{"compound": "indium monophosphide", "method": "DFT-PBEsol", "average lattice thermal conductivity of the isotopically pure crystal at 300 K [W m⁻¹ K⁻¹]": 63.75}
{"compound": "Rh3LaB", "space_group": "Pm-3m", "method": "DFT-PBEsol", "Hill-averaged Poisson ratio": 0.329, "aggregate compressional wave velocity VP [km s⁻¹]": 5.287, "transverse acoustic velocity vT in polycrystalline form [km s⁻¹]": 2.668, "elastic-constant Debye temperature TD [K]": 360.6}
{"compound": "fluorite-type In2Au", "system": "-2% (001) biaxial strain", "method": "DFT (r2SCAN)", "mean atomic volume [Å³ per atom]": 23.3, "expt.": "unstrained In2Au (Fm-3m): volume = 22.91 Å³/atom (diffraction)"}
{"compound": "cadmium(II) sulfide", "space_group": "Cmc2_1", "method": "PET-OMAD-S (machine-learned potential)", "Voigt–Reuss–Hill shear modulus [GPa]": 16.59, "VRH Young's modulus [GPa]": 45.57, "highest zone-center phonon frequency of the computed cell [1/cm]": 293.9, "Hill-averaged Poisson ratio": 0.374, "aggregate compressional wave velocity VP [km s⁻¹]": 4.120, "transverse acoustic velocity vT in polycrystalline form [km s⁻¹]": 1.850, "expt.": "CdS (P63mc): longitudinal speed of sound = 4.5 km/s (single crystal, 300 K, piezoelectrically active mode); CdS (hexagonal, P63mc): shear modulus = 15 GPa (293 K, polycrystal average from single-crystal data), Young's modulus = 42 GPa (polycrystal, 293 K), Poisson's ratio = 0.38 (293 K, polycrystal average from single-crystal data); CdS (hexagonal, point group 6mm, P63mc): transverse speed of sound = 1800 m/s (single crystal, shear mode)"}